Simulation summary

CdSe (space group Fm-3m) was studied in DFT (LDA) (remark: without LO-TO splitting), where its highest Γ-point phonon frequency equals 108 cm⁻¹. When CdSe (phase not stated) is measured, the zone-centre TO phonon is 20.9 meV, or 169 cm⁻¹ (mode labelled Gamma15).
orthorhombic Sr2OI2 (space group Ibam) was studied in DFT-r2SCAN, where its mean high-frequency relative permittivity equals 3.652 and its n∞ (orientational average) equals 1.911.
tetragonal BaCu2BP (space group I4mm) was studied in SevenNet-l3i5 (machine-learned potential), where its average volume per atom equals 17.8 A^3/atom.
Within DSH, 2H-aluminum phosphide is found to have a calculated band-gap energy of 2.81 eV. In experiments on AlP (zincblende, F-43m), the band gap is 2.43 eV (300 K, indirect).
Within DFT-r2SCAN, monoclinic Na2AsInTe4 (space group P2/m) is found to have a lowest ω_opt(Γ) (< 0 if imaginary) of 18.36 cm⁻¹.
monoclinic InB3P2As2 (space group Cm) was studied in GFN1-xTB (tight binding) (remark: without LO-TO splitting), where its highest Γ-point phonon frequency equals 711 cm⁻¹.
Within DFT-HSE06, K2MgZnAu2Se4 (space group C222) is found to have a ΔHf of -0.93 eV/atom.
tetragonal Sc3Rh2Pt (space group P4/mmm) was studied in DFT-PBEsol, where its phonon-limited in-plane resistivity ρab at 300 K equals 10.41 micro-ohm cm, its c-axis ρe-ph at 300 K equals 6.640 micro-ohm cm, its total EPC strength λ equals 0.209 and its electronic mean free path at T = 300 K equals 15.36 nm.
tetragonal Ru2Al3 (space group I4/mmm) ([100] axis strained uniaxially by -1%) was studied in PBEsol+DMFT, where its largest paramagnetic-state d-shell local moment at long times equals 0.061 μB, its highest instantaneous on-site magnetic moment of the d electrons equals 1.361 μB and its effective mass enhancement equals 1.079.
Within DFT-r2SCAN, rhombohedral AuCrS2 (space group R-3m) ((10-10) biaxial strain, ε = -1%) is found to have a highest Γ-point phonon frequency of the simulation cell of 438.5 cm⁻¹, a highest spin moment of any atom of 2.857 μB, an energy relative to the unstrained structure of 2.874 meV atom⁻¹ and a mean in-plane stress σ∥ (positive = tensile) of -2.409 GPa.
cubic NaSrAs (space group F-43m) was studied in DFT-PBEsol, where its ΔHf equals -0.84 eV/atom.
Within DFT-PBEsol, AuGaS2 (space group I-42d) is found to have an average volume per atom of 20.8 A^3/atom.
orthorhombic Ta2RuAl (space group Immm) was studied in DFT-PBEsol, where its bulk resistivity at room temperature equals 24.9 micro-ohm cm.
orthorhombic LuO3 (space group Cmcm) ((001) biaxial strain, ε = +1%) was studied in DFT-r2SCAN, where its distance from Lu to its farthest first-shell neighbor equals 2.194 angstrom and its lattice strain perpendicular to the (001) planes equals -0.736 %.
Within DFT-r2SCAN, B20 PtAl is found to have an average DOS within approximately ±0.2 eV of the Fermi level of 0.192 states/eV per atom.
tetragonal Ti3RuRh2 (space group P4/mmm) was studied in DFT (LDA), where its average DOS within approximately ±0.4 eV of the Fermi level equals 1.146 states/eV per atom.
FeSi2 (space group P4/mmm) was studied in DFT-r2SCAN, where its average DOS within approximately ±0.4 eV of the Fermi level equals 0.379 states/eV per atom.
cubic LiBa2RuO6 (space group Fm-3m) was studied in WC, where its average DOS within approximately ±0.2 eV of the Fermi level equals 0.547 states/eV per atom.
Within CHGNet 0.3.0 (machine-learned potential), tetragonal titanium disulfide (TiS2) (space group P4_2/mnm) is found to have an average volume per atom of 19.4 A^3/atom. Measurements on TiS2 (C2/m) find a volume of 39.12 Å³/atom (diffraction).
Within MACE-MPA-0+D3(BJ) (machine-learned potential), ZnGa2SeSTe2 (space group P1) (-2% biaxial strain in the (100) plane) is found to have an average volume per atom of 25.6 A^3/atom.
Within LAK, NaIrF6 (space group R-3m) is found to have a magnetic moment of 0.25 Bohr magnetons per atom.
Within DFT-HSE06, tetragonal CaZn2Si2 (space group I4/mmm) is found to have an average DOS within approximately ±0.4 eV of the Fermi level of 0.162 states/eV per atom.
Within DFT-HSE06, Nb3Cu2AuZn6 (space group Cmmm) is found to have a calculated band-gap energy of 0.00 eV.
hexagonal TiAg3 (space group P6_3/mmc) ((0001) biaxial strain, ε = +2%) was studied in r2SCAN-L (remark: doubtful), where its mean in-plane stress σ∥ (positive = tensile) equals 3.235 GPa.
Within DFT-PBEsol, rhombohedral CdHg3Se3Te (space group R3m) is found to have a calculated band-gap energy of 0.00 eV.
tetragonal Ca2AuAg (space group P4/mmm) was studied in DFT-PBEsol, where its stiffness matrix element C13 equals 39.81 GPa, its stiffness matrix element C33 equals 70.43 GPa, its stiffness matrix element C44 equals 26.05 GPa, its Voigt-Reuss-Hill Poisson ratio ν_VRH equals 0.313, its longitudinal acoustic velocity (polycrystalline average) equals 3.387 km s⁻¹ and its polycrystalline transverse sound velocity equals 1.767 km s⁻¹.
tetragonal silicon disulfide was studied in DFT-r2SCAN, where its bulk modulus K equals 30 GPa.
Within DFT-HSE06, hexagonal SiSn (space group P-6m2) ((0001) in-plane biaxial strain of +2%, no out-of-plane cell relaxation) is found to have a calculated band-gap energy of 0.43 eV.
Within DFT-r2SCAN, tetragonal Y2PdGa (space group P4/mmm) is found to have an average DOS within approximately ±0.2 eV of the Fermi level of 0.539 states/eV per atom, an average vF of 4.575 10⁵ m/s, a Drude ħω_p (rms average over x, y and z) of 3.873 eV, an intraband plasma frequency ωp (E ∥ ab) of 4.080 eV, a Drude plasma energy ħω_p along the c axis of 3.422 eV and a (ρλ)_avg over directions of 17.21 10⁻¹⁶ Ω m².
Within DFT-HSE06, cubic NiSn2 (space group Fm-3m) is found to have a longitudinal acoustic velocity (polycrystalline average) of 4.173 km s⁻¹, a polycrystalline transverse sound velocity of 2.106 km s⁻¹ and a ΘD (elastic) of 259.3 K.
Within r2SCAN+D3(BJ)-ATM, ilmenite-type ZnTiO3 (space group R-3) (+1.2% biaxial strain in the (0001) plane) is found to have a calculated band-gap energy of 3.47 eV. In the lab, unstrained ZnTiO3 (R-3) shows a band gap of 3.06 eV.
Within Tersoff (force field), open-framework silicon (Si24) is found to have an average volume per atom of 22.0 A^3/atom. In the lab, Si (Fd-3m) shows a volume of 20.02 Å³/atom (diffraction).